- CaSbS3 (R-3): r²SCAN+D3(BJ) cell length a 6.754 Å, length of lattice vector c 20.04 Å, crystallographic density D_x 3.248 g/cm^3, mean distance to the closest neighbouring atom 2.449 Å
- tetragonal Cs3AlF6 (I4/mmm): hybrid DFT (HSE06) average electron effective mass 0.47 m_e
- orthorhombic Co6RhNi (Pmm2): MACE-MPA-0 (machine-learned potential) cell volume per atom 11.4 Å³/atom
- Al4Zr2C5 (R-3m), -1.5% biaxial strain in the (10-10) plane: DFT (r2SCAN) cell length a 3.348 Å, length of lattice vector c 40.38 Å, crystallographic density D_x 4.504 g/cm^3, mean distance to the closest neighbouring atom 2.068 Å, smallest first-neighbour distance of zirconium 2.337 Å, maximum distance from Zr to its first-shell neighbors 2.390 Å
- tetragonal NiIrCu6 (P4/mmm), (001) plane strained biaxially by +2%: DFT-PBEsol near-Fermi-level density of states (DOS, window half-width ≈ 0.2 eV) 0.666 states/eV per atom, total energy per atom referenced to zero strain 1.411 meV/atom, mean in-plane stress σ_∥ (positive = tensile) 0.994 GPa
- orthorhombic WRu3 (Imm2), uniaxial strain ε = -1.5% along [001]: DFT (r2SCAN) cell volume per atom 14.0 Å³/atom
- Ti2Rh2Co2ZnAl (Imma): MACE-MPA-0 (machine-learned potential) E_form -0.69 eV atom⁻¹
- cubic MnIr2Ge (Fm-3m), in the ZnIr2Ge lattice: LDA (VWN) total magnetic moment per atom 1.19 Bohr magnetons per atom
- orthorhombic Ga2SiO5 (Pnma), at a pressure of 9 GPa: r²SCAN+D3(BJ) computed energy band gap 4.58 eV
- tetragonal YPdAl5 (P4/mmm), uniaxial strain ε = +0.5% along [100]: rVV10 cell volume per atom 18.7 Å³/atom
- tetragonal Ta2Cr (I4/mmm), uniaxial strain ε = -0.5% along [110]: hybrid DFT (HSE06) cell volume per atom 15.8 Å³/atom
- SbGaCl6 (R-3): DFT-PBEsol cell volume per atom 24.0 Å³/atom; vs lab value: SbGaCl6 (P21/c): volume = 29.48 Å³/atom (diffraction)
- Sn6Ge7Pb3 (Pm), at 1 GPa: DFT (r2SCAN) maximum distance from Sn to its first-shell neighbors 2.842 Å, relative change in volume ΔV/V_0 -2.027 %
- hexagonal SrHOBr (P63mc): MACE-MPA-0 (machine-learned potential) stiffness matrix element C44 9.76 GPa, ν (Hill average) 0.317, isotropic aggregate V_P 3.837 km s⁻¹, S-wave velocity of the polycrystalline material 1.986 km s⁻¹, Debye temperature (elastic) 240.7 K
- cubic Y3FeSn (Pm-3m): DFT (r2SCAN) E_form -0.10 eV atom⁻¹
- monoclinic CH5NO2 (Pc): MACE-MPA-0+D3(BJ) (machine-learned potential) cell volume per atom 9.0 Å³/atom
- C2N2S2Se (Pnma), at 1 GPa: r²SCAN+D4 average electron effective mass 0.74 m_e
- Sc2Ti2MoAl3 (I-4m2): PET-OMat-S (machine-learned potential) E_form -0.33 eV atom⁻¹
- trigonal NbMo3CN3 (P3m1), (0001) plane strained biaxially by +2.4%: DFT-PBEsol near-Fermi-level density of states (DOS, window half-width ≈ 0.2 eV) 0.356 states/eV per atom, total energy per atom referenced to zero strain 23.04 meV/atom, mean in-plane stress σ_∥ (positive = tensile) 15.04 GPa
- Si2H6Cl5SeTa (Cmc21): r²SCAN+D3(BJ) E_form -0.71 eV atom⁻¹
- Cs2SnCl2At2 (I4/mmm): TASK average electron effective mass 0.34 m_e
- Sr4Sn3Si (Pmm2), -3% uniaxial strain along [001]: MACE-MPA-0 (machine-learned potential) total energy per atom referenced to zero strain 6.380 meV/atom, uniaxial stress (tension positive) -2.090 GPa
- 4H-SiC, +3.6% [1-100]/[0001] shear strain: hybrid DFT (HSE06) average electron effective mass 0.34 m_e; vs lab value: unstrained SiC (4H, P63mc): electron mass = 0.36 m_e (conductivity)
- orthorhombic Mn3FeV2Al2 (Fmmm): MACE-MPA-0 (machine-learned potential) cell volume per atom 12.2 Å³/atom